Computed values

Crystal & Space group & Theory & Result & measured \\
\hline
ZnTe & - & CHGNet 0.3.0 (machine-learned potential) & G_VRH 6.41 GPa; Hill Young's modulus EH 18.59 GPa; elastic constant C11 66.85 GPa; elastic constant C12 58.95 GPa; elastic constant C44 8.87 GPa; Poisson's ratio (Voigt–Reuss–Hill average) 0.450 & shear modulus 23.4 GPa, Young's modulus 61.3 GPa (bulk sample, nanoindentation), C11 71.3 GPa (cubic), C12 40.7 GPa (cubic), C44 31.15 GPa (cubic, single crystal, 298 K), Poisson's ratio 0.31 \\
Fe3Ni3Se4 & No. 8 & PET-OMat-S (machine-learned potential) & G_VRH 24.33 GPa; Hill Young's modulus EH 66.37 GPa & - \\